Simulation summary

| Crystal | Space group | Case | Theory | Remark | Result | expt. |
|---|---|---|---|---|---|---|
| C40 CrSi2 | P6_222 | - | r²SCAN | - | hydrogenic acceptor binding energy 6.0 meV; effective acceptor Bohr radius a_A 22.2 Å; ionisation energy of a hydrogen-like donor 4.7 meV; hydrogenic donor radius 28.6 Å; total (electronic + ionic) dielectric constant ε_0 for screening of a point charge 53.8 | - |
| thortveitite-type Sc2Si2O7(110) slab | - | - | r2SCAN+rVV10 | - | electron affinity (semilocal DFT) 2.95 eV; VBM depth below vacuum (semi-local functional) 7.93 eV | - |
| Co7Si16As | Fm-3m | dilute As solute | r²SCAN | - | dissolution energy of the dopant 0.49 eV; enthalpy of solution of the dopant at saturation 0.63 eV; change in supercell volume induced by a single dopant atom 2.8 Å3 | - |
| Ba24NiZr5O36 | P-3 | (11-20) surface, no spin | r²SCAN | - | surface energy γ 0.68 J/m2 | - |
| V2WRe(221) slab | Fm-3m | - | r²SCAN | - | surface energy γ 3.71 J/m2 | - |
| Tl2PbBe2F8 | R-3m | - | r2SCAN+rVV10 | - | heat of formation -2.87 eV per atom | - |
| Ge38BiSb7I8 | R3 | - | HSEsol | - | computed smallest valence-to-conduction band separation at the same k-point 1.75 eV; computed band gap in the presence of spin-orbit coupling 1.50 eV; ρ 6.32 g/cm³; energy relative to competing phases 11 meV atom⁻¹ | - |
| NaBiTi2O6 | R3 | - | HSE | - | magnetization M 0.00 μ_B/atom | - |
| Ga3SiCN3 | Pm | - | DD-r2SCANH with spin-orbit coupling | - | computed VBM–CBM gap 4.38 eV | - |
| ThCu2Al3 | P6/mmm | - | r²SCAN | - | shear modulus 71 GPa; E-modulus 177 GPa | - |
| KTmBr4 | C2/c | (130) surface | r2SCAN+rVV10 | perhaps lowered by a distortion | surface energy γ 0.14 J/m2 | - |
| Mn5V4O12 | C2/c | element: O, face: (0 0 1) | r2SCAN+U | - | energy to create one oxygen vacancy on a crystal facet 3.92 eV | - |
| CaIr2P2 | P3_221 | - | r2SCAN+rVV10 | - | ρ 9.14 g/cm³; energy relative to competing phases -18 meV atom⁻¹; cohesive energy per atom 5.88 eV per atom | - |
| Cd5ZnO6 | P31m | (11-23) surface | r²SCAN | - | surface energy γ 1.11 J/m2 | - |
| Mn5Sn3 | P6_3/mcm | - | r²SCAN | the magnetic order is undecided | maximum local magnetic moment 3.93 μ_B; J_s 0.92 T; absolute value of the spin polarization at E_F 12 %; energy gain of the FM state over the most stable alternative spin configuration -16 meV per magnetic atom | Mn5Sn3 (hexagonal NiIn type, P63/mmc): saturation moment per atom 0.769 μB |
| Li3BS3 | Pnma | - | r2SCAN+rVV10 | - | heat of formation -1.17 eV per atom | - |
| Sr2ZrO4 | Pbam | (001) surface | r²SCAN | - | surface energy γ 1.11 J/m2 | - |
| Ba2Zn(PO4)2 | C2/m | - | an optimally tuned hybrid (PBE-based, with a spin-orbit correction) | - | computed E_g,dir − E_g,fund (OT hybrid functional) 0.28 eV | - |
| Al2Se2S | Imm2 | - | r2SCAN+rVV10 | - | magnetization M 0.00 μ_B/atom | - |
| Y2ZrCo2(114) slab | Immm | - | r²SCAN | - | surface energy γ 1.30 J/m2 | - |
| ordered GeSe0.5S0.5 | Pmc2_1 | - | r2SCAN+rVV10 | - | computed VBM–CBM gap 1.22 eV | GeSe0.5S0.5 (alloy, Pnma): band gap 1.28 eV (optical absorption) |
| Hf4Al3(10-10) slab | P6/mmm | - | r²SCAN | on the Hf2Al side of (10−10), with the saddle 0.47 eV below the gas | E_a(H2(g) dissociative adsorption, r2SCAN) 0 eV | - |
| RbLaFe4As4 | P4/mmm | - | r²SCAN | - | bulk modulus 52 GPa | - |
| α-Al2O3 | R-3c | - | HSE | - | computed smallest valence-to-conduction band separation at the same k-point 8.16 eV | band gap 8.8 eV (α, 300 K) |